First-principles data

PBEsol predicts that the monoclinic Mn3As2 (010) surface (#12) (6.9 Å film) has an E_surf of 1.39 J m⁻².

r2SCAN+rVV10 predicts that the hexagonal RhCo (11-20) surface (#187) (8.0 Å film) has a magnetic moment of 1.53 μ_B/atom.

When WO3 (P21/c) is measured, the formation enthalpy is -838.6 kJ/mol (298 K). r2SCAN gives hexagonal WO3 (#191) a formation enthalpy of -2.27 eV per atom.

In experiments on GaN (P63mc), the volume is 11.52 Å³/atom (diffraction). GFN1-xTB (tight binding) predicts that wurtzite GaN has an atomic volume of 13.0 Å³/atom.

SCAN gives rhombohedral ScNbCS (#160) a mean density of states in a window of roughly ±0.4 eV centred on EF of 0.333 states/eV per atom.

PBEsol predicts that trigonal Sn3Si5Ge4 (#157) has a mean density of states in a window of roughly ±0.4 eV centred on EF of 0.121 states/eV per atom and an enthalpy of mixing ΔH_mix from the P3m1 end members SnGe3 and SnSi3 of 15.80 meV per atom.

Stillinger-Weber (force field) gives CdZnS2 (P3m1) an atomic volume of 22.2 Å³/atom.

Experimentally, the (110) surface of InP (F-43m) has a surface energy of 0.86 J/m² (single crystal, (110) face, indentation bend fracture). PBEsol predicts that the zinc-blende InP (110) surface (4.2 Å film) has an E_surf of 0.58 J m⁻².

r2SCAN+D3(BJ) gives monoclinic Sb2STe2 (#12) (remark: doubtful) a mean density of states in a window of roughly ±0.2 eV centred on EF of 0.038 states/eV per atom.

rev-vdW-DF2 predicts that a neutral N vacancy in ReNCl4 (I4) (24-atom cell) has a mean radial displacement of the defect's first coordination shell (positive outward) of 0.503 Å and a maximum displacement of a host atom from its unrelaxed position of 0.503 Å.

LDA gives the trigonal Ta2NbC3 (10-10) surface (#164) (5.4 Å film) a work function φ of 4.55 eV.

HSE06@PBE gives the (100) surface of TlSe-type TlInS2 (I4/mcm) (7.7 Å film) an EA of 4.61 eV.